First-principles data

* pyrite-type ruthenium disulphide, at 3 GPa: PET-OMAD-S (machine-learned potential) K0 191 GPa
* Mg2LaPd2 in I4/mmm: PET-OMat-S (machine-learned potential) (remark: without LO-TO splitting) highest-frequency Γ mode without LO–TO splitting 302 1/cm
* karelianite (vanadium trioxide), +2% biaxial strain in the (11-20) plane: PET-OMat-S (machine-learned potential) (remark: doubtful: it relaxed to a cell whose proportions differ from the given one's by over 8%) lowest optical-branch frequency at the BZ center (negative for an imaginary mode) 202.0 1/cm
* cotunnite-type PbBr2 in Pnma, at 2 GPa: r2SCAN-L theoretical band gap 3.41 eV; vs experiment: PbBr2 (Pnma) at ambient pressure: band gap = 4.23 eV (from exciton spectrum)
* CdZn3Zr2Y2 in #107: PET-MAD-S 1.6 (machine-learned potential) volume per atom 21.3 A^3/atom
* manganese(II) telluride in #36, -1.2% biaxial strain in the (100) plane: optB88-vdW+U+SOC maximum local spin moment 4.481 μB, max. abs. orbital moment on a single atom 0.018 μB; vs experiment: unstrained MnTe (P63/mmc): ordered moment = 4.35 μB (single crystal, for Mn, single-crystal neutron diffraction at 90 K)
* Cd3ZnSr2Ge2Si2 in #5: SOGGA density of states N(E) averaged over approximately EF ± 0.4 eV 0.297 states/eV per atom
* Au3AsSe4 in #121: HSE06 density of states N(E) averaged over approximately EF ± 0.4 eV 0.131 states/eV per atom, max. Γ phonon freq. (computed cell) 247.1 1/cm
* BiBa4As3O10 in #1: SevenNet-0+D3(BJ) (machine-learned potential) polycrystalline shear modulus in the Voigt-Reuss-Hill approximation 18.70 GPa, modulus of elasticity (Hill average) 48.33 GPa, νH 0.292, polycrystalline P-wave velocity 3.291 km/s, transverse sound velocity vt of the polycrystalline aggregate 1.784 km/s, Debye temperature ΘD from the average sound velocity 226.4 K
* InPdRuAl in #216: PBEsol+DMFT theoretical band gap 0.00 eV
* antifluorite dipotassium sulfide: PET-OMAD-S (machine-learned potential) K0 19 GPa
* Ni2Pt3Ba in #191: HSE06 E_form -0.42 eV/atom
* V2RuTiN4 in #156: PBEsol density of states N(E) averaged over approximately EF ± 0.2 eV 0.499 states/eV per atom
* PtNaRbF6 in #149: SOGGA (remark: without LO-TO splitting) highest-frequency Γ mode without LO–TO splitting 585 1/cm
* B4N2PAs in P3m1: PBEsol density of states N(E) averaged over approximately EF ± 0.2 eV 0.037 states/eV per atom, polycrystalline shear modulus in the Voigt-Reuss-Hill approximation 151.9 GPa, modulus of elasticity (Hill average) 364.8 GPa, c11 358.4 GPa, c12 109.1 GPa, c13 77.71 GPa
* YNi4In in F-43m: PBEsol lowest optical-branch frequency at the BZ center (negative for an imaginary mode) 120.8 1/cm
* ScSbTe in #129, on the lattice of ScSbSe: r2SCAN average nearest-neighbor distance ⟨dNN⟩ 2.840 Å, average nearest-neighbor distance at the 5-coordinate Te site 2.804 Å
* Pd2RuFeTi8 in #139: PBEsol K0 164 GPa
* Sr3MgIn2 in P4/mmm: LDA density of states N(E) averaged over approximately EF ± 0.2 eV 0.685 states/eV per atom
* Al2Pt2YMg in #164: rev-vdW-DF2 density of states N(E) averaged over approximately EF ± 0.2 eV 0.478 states/eV per atom
* Fe2LuSi2 in #139: HSE06 density of states N(E) averaged over approximately EF ± 0.2 eV 0.372 states/eV per atom
* PbGe3Si in #44, +3% uniaxial strain along [010], other dimensions held: PET-MAD-S 1.6 (machine-learned potential) lowest optical-branch frequency at the BZ center (negative for an imaginary mode) 34.51 1/cm
* ScZnNiIn in F-43m: TPSS density of states N(E) averaged over approximately EF ± 0.2 eV 0.493 states/eV per atom, average Fermi velocity 4.490 10⁵ m/s
* TiHfSi2S8 in #119, -2.25% uniaxial strain along [100]: r2SCAN+D3(BJ)-ATM strain energy Es 4.644 meV/atom, σ_uniaxial (tensile > 0) -3.438 GPa
* Mg2SeS in #123, 3 + 3 superlattice: PBEsol theoretical band gap 2.12 eV
* CuMoNbZr in #216, on the lattice of ZrNbMoIr: PBEsol resistivity ρ at 300 K 28.4 uOhm cm
* Pt2MoZr3 in #123: TPSS (remark: doubtful: it includes the strain energy of another functional's geometry) E_form -0.68 eV/atom
* Zn2Be2Te3S in #8: PBEsol polycrystalline P-wave velocity 4.476 km/s, transverse sound velocity vt of the polycrystalline aggregate 2.521 km/s, Debye temperature ΘD from the average sound velocity 295.6 K
* AuGeBi in P3m1: r2SCAN volume per atom 23.8 A^3/atom
* CsVOBrCl3 in P1, +2% biaxial strain in the (100) plane, other dimensions held: OFR2 theoretical lowest direct band-gap energy E_dir 1.082 eV
* CaSrF4 in #65: PET-MAD-S 1.6 (machine-learned potential) E_form -4.15 eV/atom
* strontium zincate in #166, at 6 GPa: HSE06 lowest optical-branch frequency at the BZ center (negative for an imaginary mode) 115.0 1/cm